DFT results

| Compound | Space group | Case | measured | Method | Remark | Result |
|---|---|---|---|---|---|---|
| Zr₂GaBi | Amm2 | [001], [010] shear strain component = +3% | - | PET-MAD-S 1.6 (machine-learned potential) | - | total energy per atom referenced to zero strain 2.404 meV per atom; shearing stress (τ) 1.097 GPa |
| TiGeSi₂O₈ | Immm | +2% biaxial strain parallel to (100), zero out-of-plane strain | - | r²SCAN | doubtful | total energy per atom referenced to zero strain 11.14 meV per atom |
| TaRhCo₂ | P4/mmm | - | - | GGA-PBEsol | - | mass per unit volume 13.35 g/cm^3; average nearest-neighbour interatomic distance 2.597 Å; lattice parameter along the a axis 3.706 Å; lattice parameter c 3.640 Å; Rh-site bond length averaged over the 12 nearest neighbours 2.605 Å |
| Sr₂GeTiO₆ | P3̄m1 | - | - | GGA-PBEsol | without LO-TO splitting | highest-frequency Γ mode without LO–TO splitting 674 cm⁻¹ |
| Sn2OF2 | C2/m | -1.6% biaxial strain in the (100) plane | - | rev-vdW-DF2 | - | theoretical VBM–CBM gap 2.36 eV |
| rock-salt titanium carbide | - | under uniaxial strain of +2% in the [001] direction, other dimensions fixed | - | GGA-PBE | - | electronic density of states near the Fermi level (within about 0.2 eV) 0.154 states/eV per atom; average Fermi velocity 5.592 10⁵ m/s; total energy per atom referenced to zero strain 5.826 meV per atom; σ (uniaxial, tension positive) 9.103 GPa |
| VO2 | I4/mmm | +1% biaxial strain in the (100) plane, other dimensions held | - | r²SCAN | - | average nearest-neighbour interatomic distance 1.779 Å; minimum first-shell distance around V 1.778 Å; longest center-to-vertex distance in the V coordination polyhedron 1.780 Å |
| InScO₃ | Pm3̄m | - | - | r²SCAN | - | mass per unit volume 5.303 g/cm^3; average nearest-neighbour interatomic distance 2.178 Å; lattice parameter along the a axis 4.022 Å; Sc-site bond length averaged over the 6 nearest neighbours 2.011 Å |
| hexagonal antiperovskite Ba₃NBi | - | - | - | GGA-PBE | doubtful | theoretical minimum direct energy gap 0.648 eV |
| hexagonal cadmium sulphide | - | [112̄0], [0001] shear strain component = +6.75% | - | GGA-PBE | - | average nearest-neighbour interatomic distance 2.563 Å; minimum first-shell distance around Cd 2.563 Å; longest center-to-vertex distance in the Cd coordination polyhedron 2.577 Å |
| YAlBN₃ | P3m1 | - | - | GGA-PBE | - | mass per unit volume 4.067 g/cm^3; average nearest-neighbour interatomic distance 1.796 Å; lattice parameter along the a axis 3.196 Å; lattice parameter c 15.57 Å; Y-site bond length averaged over the 4 nearest neighbours 2.164 Å |
| CeAl₄ | I4/mmm | - | - | r²SCAN | - | electronic density of states near the Fermi level (within about 0.2 eV) 1.360 states/eV per atom; degree of spin polarisation around E_F 58.14 %; largest local spin magnetic moment μ_spin 0.735 Bohr magnetons |
| Ru3Rh2Al5 | P4/mmm | - | - | vdW-DF-cx | doubtful: the k-mesh, or the interpolation on it, may be too coarse | electronic DOS g(E_F) 0.570 states/eV per atom |
| tausonite (STO) | - | +1% equibiaxial strain in (001) | - | DFT-LDA | - | total energy per atom referenced to zero strain 2.764 meV per atom; avg. in-plane stress (+ = tension) 4.067 GPa |
| Rb2K4Cr2O7 | P21/c | - | - | r²SCAN | - | total magnetic moment per atom 0.00 Bohr magnetons per atom |
| WNbCN | R3m | - | - | GGA-PBE | - | formation energy per atom -0.36 eV/atom |
| Mg2CdZn3O6 | Cm | - | - | MACE-MPA-0+D3(BJ) (machine-learned potential) | without LO-TO splitting | highest-frequency Γ mode without LO–TO splitting 567 cm⁻¹ |
| SnGeSc₄Te₈ | C222 | - | - | DFT-LDA | - | theoretical minimum direct energy gap 0.230 eV |
| CuCrS₂ (copper chromium disulfide) | P3̄m1 | - | CuCrS2 (R3m): band gap = 0.83 eV (nanostructure, UV-vis-NIR absorption) | GGA-PBE | - | theoretical VBM–CBM gap 0.18 eV |
| MgZn4CdO6 | P3m1 | -0.8% biaxial strain in the (0001) plane | - | GGA-PBEsol | doubtful: it includes the strain energy of another functional's geometry | total energy per atom referenced to zero strain -2.075 meV per atom |
| Ca2BiTaO6 | P4/mmm | - | - | MACE-MPA-0 (machine-learned potential) | - | atomic volume 15.2 Å^3/atom |
| pyrophanite (manganese titanate) | - | uniaxial strain ε = +1% along [0001] | - | GGA-PBEsol | - | average transverse strain -0.258 % |
| MoNbS₄ | P6̄m2 | +2.4% equibiaxial strain in (0001) | - | DFT-LDA | - | atomic volume 18.2 Å^3/atom |
| Sr₂Mn₃Au₆ | C2/c | - | - | GGA-PBE | - | lattice parameter along the a axis 14.89 Å; lattice constant b 8.539 Å; lattice parameter c 8.826 Å; β (conventional cell) 123.7 ° |
| PdAu | R3̄m | +0.5% equibiaxial strain in (0001) | - | PET-OMAD-S (machine-learned potential) | - | atomic volume 15.8 Å^3/atom |
| Rb₂PtCl₄ (rubidium tetrachloroplatinate) | P4/mmm | - | - | GGA-PBEsol | - | ε(0) 5.1 |
| CoCl2 | - | sheet | - | GGA-PBE | - | conduction band minimum below the vacuum level 5.89 eV |
| SnGeTe₂ | Cm | - | - | GGA-PBE | - | atomic volume 30.7 Å^3/atom |
| PtCuSn₂ | P3̄m1 | - | - | PET-OMat-S (machine-learned potential) | - | lowest zone-center optical phonon frequency (negative if imaginary) 94.41 cm⁻¹ |
| Pb₂HfTiO₆ | P4mm | - | - | MACE-MPA-0+D3(BJ) (machine-learned potential) | - | C11 252.7 GPa; C12 83.63 GPa; C13 86.05 GPa; C33 144.4 GPa; C44 -50.46 GPa |
| WMoS₂Se₂ | P6̄m2 | +1.2% equibiaxial strain in (0001) | WMoS2Se2 (alloy, P63/mmc): optical gap = 1.74 eV (nanostructure, UV-Vis absorbance) | PBE0 | - | theoretical VBM–CBM gap 1.49 eV |
| SnPbSi₆ | R3m | - | - | GGA-PBE | - | Voigt–Reuss–Hill shear modulus 41.24 GPa; polycrystalline Young's modulus (Hill) 102.2 GPa; C11 127.9 GPa; C12 40.41 GPa; C13 31.23 GPa; C33 127.3 GPa |